First-principles data

Within r2SCAN+rVV10, Rh3NiAl4 in P4/mmm is found to have a mean density of states in a window of roughly ±0.4 eV centred on EF of 0.342 states/eV per atom.
The point defect V_Ru⁰ in rutile-type RuO₂ (24-atom supercell, O-rich conditions) was studied in r²SCAN (remark: doubtful: it includes the strain energy of another functional's geometry), where its energy of formation equals 0.1 eV.
A neutral Si-on-Ag antisite in BaAgSi in Immm (24-atom cell, from the pure elements) was studied in r²SCAN, where its energy of formation equals -0.5 eV.
Within r²SCAN, the (100) facet of Cd₂SnGeAs₄ in #82 (6.0-Å-thick slab) is found to have a mean distance to the closest neighbouring atom of 2.528 Å, a film thickness t from the outermost nuclear positions of 5.750 Å and a shortest interatomic distance d_min of 2.436 Å.
The (100) facet of InGa₃ in #139 (6.1-Å-thick slab) was studied in optB88-vdW, where its vacuum work function equals 4.1 eV.
TiRhCu₂ in #139 was studied in r²SCAN, where its cell length a equals 3.573 Å and its length of lattice vector c equals 8.161 Å.
Within LDA, a 2D slab of Re₂S₃Se in #2 (2-layer) is found to have an ionization energy of 5.9 eV.
The point defect V_Rb⁰ (site 1 of 2) in RbSbS₂ in #2 (32-atom supercell) was studied in r²SCAN, where its average outward relaxation of the first-neighbor shell around the defect equals 0.035 Å and its maximum displacement of a host atom from its unrelaxed position equals 0.361 Å.
Within HSE06, Cs₂Li₃I₅ in #12 is found to have a cell length a of 16.84 Å, a length of lattice vector b of 4.735 Å, a length of lattice vector c of 11.04 Å, a density ρ of 3.840 g/cm³, a mean distance to the closest neighbouring atom of 2.997 Å and an angle β between the conventional lattice vectors a and c of 115.2 deg. Experiment gives it a = 16.668, b = 4.721, c = 10.987 Å (on the paper's own axes).
CaV₂O₅ in #11 was studied in rMS-RPBEl, where its largest local magnetic moment (spin contribution) equals 0.989 μ_B.
Hf₂ZrTiPd₄Ge₈ in #107 was studied in SevenNet-0 (machine-learned potential), where its bulk modulus B equals 126 GPa.
Ga substituting for Si in Heusler MnCo2Si in Fm-3m (1 in 8) was studied in LDA (remark: doubtful: the smearing may have much effect on the result), where its total magnetization of the cell equals 38.62 μ_B.
HfZrN₂O in #107 was studied in LDA, where its theoretical bandgap equals 1.6 eV.
Within r²SCAN, the point defect W_Mo in V₂MoAl in #131 (W doping level: 12.5%) is found to have a mean density of states in a window of roughly ±0.4 eV centred on EF of 1.108 states/eV per atom.
Within r2SCAN+SOC, the point defect Pdᵢ⁰ in SrPd₃Au₂ in #191 (36-atom cell, chemical potentials of the pure elements) (remark: doubtful: it includes the strain energy of another functional's geometry) is found to have an energy of formation of 0.5 eV.
Sc5Co2In4 in Pbam was studied in SevenNet-l3i5 (machine-learned potential), where its mean atomic volume equals 20 Å3/atom.